Computed values

According to revTPSS, rock-salt indium(II) selenide (remark: doubtful: it includes the strain energy of another functional's geometry) has an energy relative to the I4/mcm structure of 23.93 meV/atom.
According to SCAN, Li2NdIn (Fm-3m) (remark: not the ground state) has a formation energy of -0.4 eV/atom.
At the rSCAN level, melilite-type Ge₂MgO₇Sr₂ (+1% [001] uniaxial strain, lateral dimensions fixed) shows a theoretical band gap of 4.3 eV.
At the BLYP level, N₂TaV (Imm2, orthorhombic) (remark: doubtful) shows a density of states within about 0.2 eV of the Fermi level of 0.103 states/eV per atom.
At the PBE level, C₃Ta₂W (P3̄m1, trigonal) shows a density of states within about 0.2 eV of the Fermi level of 0.376 states/eV per atom.
At the r2SCAN level, Cd₂Zr (Fd3̄m, cubic) shows a density of states within about 0.2 eV of the Fermi level of 1.255 states/eV per atom.
At the SevenNet-0 (machine-learned potential) level, BCa₃O₃P (P6₃/mmc, hexagonal) shows a volume of 17 Å³/atom.
According to r2SCAN, L12 TiAl3 (Pm-3m) has a volume of 15 Å³/atom.
At the PBE level, GaAlN2 (P3m1) (+1.5% uniaxial strain along [0001], other dimensions held) shows a mean distance to the nearest neighbour of 1.935 Å, a shortest distance from Ga to its first shell of neighbours of 1.954 Å and a longest distance from Ga to its first shell of neighbours of 2.005 Å.
At the PBEsol level, zircon-type scandium(III) phosphate (+1% biaxial (001) strain at constant perpendicular cell length) shows a hole mass (harmonic mean over directions) of 2.455 m_e, an energy relative to the unstrained cell of 1.662 meV/atom and a mean in-plane stress, positive in tension of 3.077 GPa.
According to LDA, AlBiGaInSb₄ (Aem2, orthorhombic) has a density of states within about 0.4 eV of the Fermi level of 0.271 states/eV per atom.
According to PBEsol, caustic soda (Pbcm, orthorhombic) has a lattice constant a of 3.093 Å, a lattice constant b of 5.999 Å, a lattice constant c of 6.211 Å, a density of 2.305 g/cm³, a mean distance to the nearest neighbour of 1.443 Å and a shortest distance from H to its first shell of neighbours of 0.988 Å. When NaOH (Cmcm) is measured, the density is 2.03 g/cm³.
According to GFN1-xTB (tight binding), ordered Si₀.₈₇₅Ge₀.₁₂₅ (P4̄3m, cubic) has a shear modulus (Hill average) of 44.85 GPa, a Young's modulus (Hill average) of 113.8 GPa, an elastic constant C11 of 126.1 GPa, an elastic constant C12 of 59.97 GPa and an elastic constant C44 of 55.02 GPa.
According to PBEsol, Al₃Ga₃N₄P₂ (Cm, monoclinic) (cell parameters taken from Ga₃Al₃As₂N₄) has a mean distance to the nearest neighbour of 2.020 Å and a mean distance from the P site to its 4 nearest neighbours of 2.360 Å.
According to vdW-DF-cx, 4H-metallic silver (P6₃/mmc, hexagonal) (+2.4% biaxial (0001) strain at constant perpendicular cell length) (remark: doubtful) has an energy relative to the unstrained cell of 14.05 meV/atom.
According to PBEsol, Ge₂TaTi (Pmmn, orthorhombic) (cell parameters taken from HfTiGe₂) has a density of states within about 0.4 eV of the Fermi level of 0.525 states/eV per atom.
According to PBE+D3(BJ), Si3GeN4SeO (P1) (-0.75% biaxial strain in the (100) plane) (remark: doubtful) has a hole mass (harmonic mean over directions) of 2.957 m_e.
According to PBEsol, Au2Ag7Sn3 (Amm2) (+3.6% shear strain between [010] and [100]) has an energy relative to the unstrained cell of -0.214 meV/atom and a shear stress of -0.165 GPa.
At the LDA level, a sheet of WReS4 shows a density of states within about 0.2 eV of the Fermi level of 0.492 states/eV per atom.
According to PBE0@PBE, CsKMgSe₂ (P4̄m2, tetragonal) (cell parameters taken from CsKMgTe₂) has a theoretical smallest direct gap of 2.687 eV.
According to SevenNet-0 (machine-learned potential), KS₂V (R3m, rhombohedral) has a volume of 21 Å³/atom.
According to PBEsol, Co₃NiSi₈ (Cmmm, orthorhombic) ((001) in-plane biaxial strain of -0.8%) has a longest distance from Ni to its first shell of neighbours of 2.319 Å and a strain normal to the (001) plane of 0.615 %.
At the PBE level, CoNiGe (P3m1) shows a formation energy of -0.2 eV/atom.
According to optB88-vdW, Co₄MoTi (F4̄3m, cubic) (+0.5% uniaxial deformation along [111]) has a density of states within about 0.2 eV of the Fermi level of 1.755 states/eV per atom.
According to PBEsol, ordered Ge₀.₅Si₀.₅C (P6₃mc, hexagonal) has a formation energy of 0.1 eV/atom.
According to MACE-MPA-0 (machine-learned potential), AlB₄GaMn₄ (Cmmm, orthorhombic) ((010) in-plane biaxial strain of +1%) has a volume of 9 Å³/atom.
At the GW (G0W0@PBEsol) level, AlGaO₃ (R32, rhombohedral) shows a theoretical band gap of 6.3 eV. As measured, AlGaO3 (alloy, R-3c) has a band gap of 6.45 eV (film, XPS energy-loss onset).
According to PBE, Se₅TaV (I4mm, tetragonal) (at 2 GPa) has a lattice constant a of 6.638 Å, a lattice constant c of 11.35 Å, a density of 4.162 g/cm³, a mean distance to the nearest neighbour of 2.329 Å, a shortest distance from Se to its first shell of neighbours of 2.269 Å and a longest distance from Se to its first shell of neighbours of 2.457 Å.
According to r²SCAN+rVV10, AlInN₅Sc₃ (C2/c, monoclinic) (remark: doubtful: it includes the strain energy of another functional's geometry) has a formation energy of -1.6 eV/atom.
According to HSE06, BCuO₂ (P2₁/c, monoclinic) has a theoretical smallest direct gap of 3.137 eV.
At the PBE level, NbPtYZn (Pm, monoclinic) ((001) in-plane biaxial strain of +1%) shows a volume of 20 Å³/atom.
According to GFN1-xTB (tight binding), ordered Sn₀.₁₂₅Ge₀.₆₂₅Si₀.₂₅ (P3m1, trigonal) (-1% uniaxial deformation along [0001]) has a volume of 24 Å³/atom.